Computed values

Within GGA-PBEsol, LiScO₂ [P4₁2₁2] (at the lattice parameters of LiAlO₂) is found to have a ⟨dNN⟩ of 1.813 Å and an average nearest-neighbor distance at the 4-coordinate Sc site of 1.923 Å.
Ca₃In [Fm3̄m] ((001) biaxial strain, ε∥ = +2%, ε⊥ = 0) was studied in SCAN, where its D(E) averaged from about 0.2 eV below to about 0.2 eV above EF equals 0.688 states/eV per atom and its average vF equals 4.439 10⁵ m/s.
ordered Si₀.₅Ge₀.₂₅Sn₀.₂₅ [P3m1] was studied in r²SCAN (remark: doubtful: it includes the strain energy of another functional's geometry), where its E_f equals 0.17 eV atom⁻¹.
KNi₂Se₂ [I4/mmm] (biaxially strained by -1% in the (001) plane) was studied in GGA-PBEsol, where its lowest ω_opt(Γ) (< 0 if imaginary) equals 60.99 cm^-1.
Within GGA-PBE, TaVC₂ [P4/mmm] is found to have a lowest ω_opt(Γ) (< 0 if imaginary) of 197.3 cm^-1.
Within PET-OMAD-S (machine-learned potential), Li₂TaNbO₆ [R3̄] (biaxially strained by -2.4% in the (0001) plane) is found to have an atomic volume of 10.2 Å^3/atom.
Within r²SCAN, a nanosheet of MoTe₂ (strained +2.4% along both in-plane axes) is found to have a strain-induced change in total energy of 13.45 meV/atom and a mean normal membrane stress (tension positive) of 2.396 N/m.
ordered Sn₁.₅Ge₀.₅C [I4̄m2] was studied in PET-OMAD-S (machine-learned potential), where its E_f equals 0.67 eV atom⁻¹.
Within r²SCAN, Sc₂Se₃ [Pnma] (biaxially strained by +2% in the (100) plane) is found to have a me* of 0.66 m₀.
Within PBEsol+D3(BJ), Cu2O [Pn-3m] (+2.4% biaxial strain in the (001) plane) is found to have a me* of 0.90 m₀. In experiments on unstrained Cu2O (cuprite, Pn-3m), the electron mass is 0.98 m_e (cyclotron resonance).
Within r²SCAN, WPtSe₄ [P2/m] (remark: doubtful: it includes the strain energy of another functional's geometry) is found to have an E_f of -0.26 eV atom⁻¹.
PtSi [Pm-3m] was studied in r²SCAN (remark: doubtful: it includes the strain energy of another functional's geometry), where its E_f equals -0.12 eV atom⁻¹. When PtSi (Pnma) is measured, the formation enthalpy is -120 kJ/mol, or -0.62 eV/atom (298.15 K).
HfO₂ [Pca2₁] (biaxially strained by -3.6% in the (001) plane) was studied in r²SCAN, where its theoretical lowest direct band-gap energy E_dir equals 4.816 eV. Experiment gives unstrained HfO2 (monoclinic, P21/c) a smallest direct gap of 5.61 eV (powder, 300 K, diffuse reflectance).
Within SevenNet-l3i5 (machine-learned potential), ordered Ta₀.₅Nb₀.₅O₂ [P2₁/c] ((100) biaxial strain, ε∥ = +3.6%, ε⊥ = 0) is found to have a strain-induced change in total energy of 48.57 meV/atom and an average in-plane stress (tensile positive) of 16.22 GPa.
Within revPBE, AlGa3N4 [P3m1] is found to have a theoretical lowest direct band-gap energy E_dir of 2.397 eV. As measured, AlGa3N4 (alloy, P63mc) has a band gap of 3.95 eV (film, 106 nm, 300 K, spectroscopic ellipsometry).
ordered Ge₀.₇₅Si₀.₂₅O₂ [R3̄] (uniaxially strained by -0.8% along [11̄00]) was studied in PBE+D3, where its me* equals 0.20 m₀.